rhombohedral As3Se2 (space group R-3m, rhombohedral)
functional: r2SCAN+rVV10
mean atomic volume: 22.4 Å³/atom

Ti3B2 (space group P4/mbm)
functional: DFT-r2SCAN
mean atomic volume: 11.8 Å³/atom

monoclinic cadmium metagermanate (space group C2/c, monoclinic)
functional: DFT-HSE06
mean atomic volume: 13.2 Å³/atom
experimental value: volume 13.41 Å³/atom (diffraction)

orthorhombic NiSc2Si3 (space group Amm2, orthorhombic)
functional: DFT-r2SCAN
mean atomic volume: 15.5 Å³/atom

orthorhombic bismuthyl nitrate (space group Aem2, orthorhombic)
functional: r2SCAN+D4
mean atomic volume: 13.3 Å³/atom

monoclinic In3Te2Se2 (space group C2/m, monoclinic)
functional: r2SCAN+rVV10
mean atomic volume: 27.9 Å³/atom

cubic sodium thioarsenite (space group P2_13, cubic)
functional: r2SCAN+rVV10
mean atomic volume: 21.7 Å³/atom
experimental value: volume 22.45 Å³/atom (diffraction)

trigonal thallium pyrovanadate (space group P-3m1, trigonal)
functional: DFT-r2SCAN
mean atomic volume: 18.3 Å³/atom
experimental value: volume 18.17 Å³/atom (293 K, diffraction)

monoclinic SrB2S4 (space group P2_1/c, monoclinic)
functional: DFT-HSE06
mean atomic volume: 19.0 Å³/atom
experimental value: volume 18.67 Å³/atom (diffraction)

monoclinic Sn2BaO3 (space group C2/c, monoclinic)
functional: HSE06+D3
mean atomic volume: 19.9 Å³/atom

monoclinic VCuO3 (space group C2/c, monoclinic)
functional: DFT-r2SCAN
mean atomic volume: 14.8 Å³/atom

tetragonal Be3Tc (space group P4/mmm, tetragonal), non-spin-polarized
functional: DFT-r2SCAN
mean atomic volume: 9.5 Å³/atom

double perovskite strontium yttrium ruthenate
functional: DFT-r2SCAN
mean atomic volume: 13.7 Å³/atom

triclinic Ti15Bi16SiO56 (space group P-1, triclinic)
functional: DFT-r2SCAN
mean atomic volume: 12.7 Å³/atom

tetragonal Bi2ErO4I (space group P4/mmm, tetragonal)
functional: DFT-r2SCAN
mean atomic volume: 18.3 Å³/atom
experimental value: volume 18.07 Å³/atom (diffraction)

cubic BiAl8As7 (space group F-43m, cubic)
functional: DFT-r2SCAN
mean atomic volume: 23.9 Å³/atom